First-principles data

crystal, symmetry, case, theory, remark, result, experiment
CoVO4, Cmmm, "+1% biaxial strain in the (010) plane, other dimensions held", RPBE, -, calculated energy band gap 0.00 eV, -
SnCSi6, R3m, -, PET-OMAD-S (machine-learned potential), without LO-TO splitting, ω_max(Γ) 580 cm^-1, -
hcp Y, No. 194, -1.2% biaxial strain in the (0001) plane, PET-OMat-S (machine-learned potential), -, average volume per atom 32.4 Å³/atom, unstrained Y (P63/mmc): volume = 33.79 Å³/atom (diffraction)
MgCd2HgTe4, Cm, -, PBEsol, -, minimum distance from Te to its nearest neighbors 2.783 Å; maximum distance from Te to its first-shell neighbors 2.822 Å, -
monoclinic AlGa5N6, No. 8, -, LAK, -, hole conductivity effective mass (directional harmonic mean) 0.511 m_e, -
rhombohedral VTiO3, No. 161, -, r2SCAN, -, calculated direct band gap 0.828 eV, -
tetragonal HfZrO4, No. 115, "+2% biaxial strain in the (001) plane, other dimensions held", HSE06@PBE, -, calculated energy band gap 5.93 eV, -
delafossite AlCuO2, No. 166, -1.6% biaxial strain in the (0001) plane, PBEsol, -, strain energy 6.073 meV atom⁻¹; average of the two in-plane principal stresses (tension taken as positive) -5.973 GPa, -
orthorhombic Ti2ZrPb3O9, No. 65, -, HSE06, -, calculated energy band gap 3.30 eV, -
trigonal Be2PI, No. 156, -, PBE+D3(BJ), -, elastic stiffness c13 4.51 GPa; elastic stiffness c33 45.60 GPa; elastic stiffness c44 9.94 GPa; Hill-averaged Poisson ratio 0.240, -
trigonal Zr2S2SeTe, No. 156, -, PBE+D3(BJ), doubtful, average volume per atom 24.0 Å³/atom, -
In2Fe2CSe, P4mm, -1.6% biaxial strain in the (001) plane, PBEsol, -, average volume per atom 17.0 Å³/atom, -
orthorhombic Sn8NiCo, No. 21, -, MACE-MPA-0 (machine-learned potential), -, average volume per atom 23.0 Å³/atom, -
rhombohedral InNaO2, No. 166, "+2% uniaxial strain along [11-20], other dimensions held", PBEsol, -, average electron effective mass 0.26 m_e, -
triclinic AgLiCO3, No. 1, P1 order with 67% unlike pairs, PBEsol, doubtful, hole conductivity effective mass (directional harmonic mean) 2.860 m_e, -
orthorhombic AlGaNP, No. 26, +1.5% biaxial strain in the (001) plane, RPBE+D3, -, average volume per atom 15.9 Å³/atom, -